1. scandium zirconium oxide (Sc$_2$ZrO) (Cmmm, No. 65): GGA-PBEsol volume per atom 17.0 Å3/atom
2. Al$_2$Tl$_2$SSe$_3$ (P3m1, No. 156): HISS volume per atom 22.7 Å3/atom
3. ordered Ga$_{0.25}$Al$_{0.75}$N (R3m, No. 160), +1% biaxial strain in the (0001) plane: r²SCAN volume per atom 10.8 Å3/atom
4. TaRhNi$_4$ intermetallic (F$\bar{4}$3m, No. 216), +1.5% biaxial strain in the (001) plane: SevenNet-0 (machine-learned potential) volume per atom 12.4 Å3/atom
5. ordered Zr$_{0.5}$Ti$_{0.5}$B$_2$ (Immm, No. 71): optB88-vdW volume per atom 9.6 Å3/atom
6. ordered MgS$_{0.25}$Te$_{0.75}$ (Cm, No. 8), +2% biaxial strain in the (001) plane: GGA-PBEsol volume per atom 30.7 Å3/atom
7. sulfur(IV) oxide (SO$_2$) (P2$_1$, No. 4), at 6 GPa: LDA volume per atom 12.1 Å3/atom [measured: SO2 (Aea2) at ambient pressure: volume = 18.45 Å³/atom (143 K, diffraction)]
8. cubic BaOsO$_3$, at 8 GPa: r²SCAN volume per atom 12.5 Å3/atom
9. Sc$_4$Co intermetallic (P$\bar{1}$, No. 2): PET-OMat-S (machine-learned potential) volume per atom 21.0 Å3/atom
10. ordered SnS$_{1.5}$Se$_{0.5}$ (C2/m, No. 12): LDA volume per atom 22.9 Å3/atom
11. WPd$_2$ intermetallic (Immm, No. 71): PET-OMAD-S (machine-learned potential) volume per atom 14.6 Å3/atom
12. ZrTiPt (I4mm): r²SCAN volume per atom 17.9 Å3/atom
13. GaSn (P-6m2): HSE (remark: doubtful: it relaxed to a cell whose proportions differ from the given one's by over 8%) volume per atom 23.7 Å3/atom
14. Ti2Mg (I4/mmm): HSE volume per atom 18.8 Å3/atom
15. ordered Zn$_{0.5}$Hg$_{0.5}$S (Pmn2$_1$, No. 31), -0.75% biaxial strain in the (001) plane: Stillinger-Weber (force field) volume per atom 24.5 Å3/atom
16. W2CrSi2C5 (P3m1): HSE volume per atom 11.5 Å3/atom
17. zinc-blende Si$_{0.5}$Ge$_{0.5}$: PET-MAD-S 1.6 (machine-learned potential) volume per atom 21.4 Å3/atom
18. strontium orthovanadate (Sr$_3$V$_2$O$_8$) (R$\bar{3}$m, No. 166): HSE volume per atom 14.1 Å3/atom [measured: volume = 14.10 Å³/atom (diffraction)]
19. TiAu2 (I4/mmm): HSE (remark: doubtful) volume per atom 17.0 Å3/atom [measured: volume = 16.74 Å³/atom (diffraction)]
20. Ca3Mg2Cu2As4 (P-3m1): GGA-PBEsol volume per atom 20.8 Å3/atom
21. zirconium sulfide (Zr$_2$S) (P$\bar{3}$m1, No. 164): LDA volume per atom 19.3 Å3/atom
22. zinc-blende MgSe (F-43m): GGA-PBEsol volume per atom 26.2 Å3/atom
23. Hg$_2$MgSe$_2$Te (I$\bar{4}$m2, No. 119): HSE volume per atom 30.2 Å3/atom
24. rhombohedral lanthanum orthoferrite, +1.2% biaxial strain in the (0001) plane: MACE-MPA-0 (machine-learned potential) volume per atom 12.7 Å3/atom [measured: unstrained LaFeO3 (Pnma): volume = 12.10 Å³/atom (50 K, diffraction)]